First-principles data

| crystal | space group | method | remark | result | measured |
|---|---|---|---|---|---|
| copper(II) aluminate spinel | - | BEEF-vdW | - | cell length a 8.187 Å | a = 8.08 Å (powder X-ray diffraction at room temperature) |
| zinc-blende GaN | F-43m | DFT-LDA | - | cell length a 4.455 Å | a = 4.52 Å (3C, 298 K) |
| D022 VAl3 | I4/mmm | revPBE | - | cell length a 3.789 Å; c lattice constant 8.352 Å | a = 3.78, c = 8.33 Å (D0_22) |
| Pd2Ga | No. 62 | SCAN | - | cell length a 5.521 Å; b 4.039 Å; c lattice constant 7.764 Å | a = 5.493, b = 4.064, c = 7.814 Å (diffraction, on the paper's own axes) |
| triclinic disilver dimolybdate | - | r²SCAN | - | cell length a 6.070 Å; b 7.523 Å; c lattice constant 7.672 Å; unit cell angle ∠(b, c) 111.51 deg; crystallographic angle β 92.50 deg; lattice angle γ 113.14 deg | a = 6.095, b = 7.501, c = 7.681 Å (single crystal, single-crystal XRD, on the paper's own axes) |
| monoclinic germanium monophosphide | No. 12 | HSEsol | - | cell length a 15.793 Å; b 3.602 Å; c lattice constant 9.352 Å; crystallographic angle β 104.63 deg | a = 15.14, b = 3.638, c = 9.19 Å (on the paper's own axes) |
| magnesium metasilicate ilmenite | - | vdW-DF-cx | - | cell length a 4.761 Å; c lattice constant 13.616 Å | a = 4.722, c = 13.56 Å (ilmenite, hexagonal setting, powder X-ray diffraction) |
| HgSb4S8 | C2/c | r2SCAN-L | - | cell length a 21.994 Å; b 4.119 Å; c lattice constant 30.562 Å; crystallographic angle β 103.80 deg | - |
| corundum-type Mg4Ta2O9 | - | B3LYP | - | cell length a 5.184 Å; c lattice constant 14.155 Å | a = 5.17, c = 14.143 Å (Nb2Mn4O9 type) |
| t-sodium tetrathioantimonate | - | GGA-PBEsol | - | cell length a 7.089 Å; c lattice constant 7.208 Å | a = 7.167, c = 7.299 Å (298 K, powder XRD) |
| MgCu2-type cerium dialuminide | - | optB86b-vdW | - | cell length a 7.925 Å | a = 8.06 Å (C15 (Cu2Mg type), diffraction) |
| Cu2MgSiS4 | Pmn21 | HSE06+D3 | - | cell length a 7.469 Å; b 6.358 Å; c lattice constant 6.120 Å | a = 7.563, b = 6.448, c = 6.179 Å (single crystal, single-crystal X-ray diffraction, on the paper's own axes) |
| cubic perovskite KMnF3 | Pm-3m | r2SCAN+U | - | cell length a 4.197 Å | a = 4.182 Å (cubic, single crystal, 192.4 K, X-ray Bond technique) |
| zircon-type terbium orthovanadate | - | r²SCAN | - | cell length a 7.155 Å; c lattice constant 6.295 Å | a = 7.179, c = 6.324 Å (zircon) |
| LiYF4 | I41/a | MS2 | - | cell length a 5.157 Å; c lattice constant 10.736 Å | a = 5.175, c = 10.74 Å (scheelite type) |
| monticellite (calcium magnesium orthosilicate) | - | r2SCANh | - | cell length a 11.076 Å; b 6.353 Å; c lattice constant 4.804 Å | a = 11.105, b = 6.381, c = 4.821 Å (diffraction, on the paper's own axes) |
| Th2S3 (dithorium trisulfide) | No. 62 | r2SCANh | - | cell length a 10.852 Å; b 3.935 Å; c lattice constant 10.986 Å | a = 10.99, b = 3.96, c = 10.85 Å (diffraction, on the paper's own axes) |
| type-I clathrate K4Si23 | - | rVV10 | - | cell length a 10.384 Å | a = 10.3 Å (diffraction) |
| L12 Pd3Sn | - | r2SCANh | - | cell length a 3.991 Å | a = 3.976 Å (single crystal, powder X-ray diffraction) |
| β-nickel sulphide | - | PBE+D3 | D3 may have made this false | cell length a 9.457 Å; c lattice constant 3.111 Å | a = 9.607, c = 3.143 Å (millerite) |
| tetragonal lutetium lithium fluoride | - | B3LYP | - | cell length a 5.164 Å; c lattice constant 10.641 Å | a = 5.132, c = 10.59 Å (scheelite type) |
| Hg3Se2Br2 | C2/m | r²SCAN | - | cell length a 17.875 Å; b 9.519 Å; c lattice constant 9.943 Å; crystallographic angle β 90.64 deg | a = 17.529, b = 9.408, c = 9.775 Å (on the paper's own axes) |
| Sr2ZnSn2OS6 | P-421m | GGA-PBEsol | - | cell length a 9.626 Å; c lattice constant 6.277 Å | a = 9.664, c = 6.33 Å (tetragonal) |
| ZnMoO4 | P-1 | PBE+U | - | cell length a 7.071 Å; b 8.500 Å; c lattice constant 10.017 Å; unit cell angle ∠(b, c) 99.06 deg; crystallographic angle β 106.33 deg; lattice angle γ 102.16 deg | - |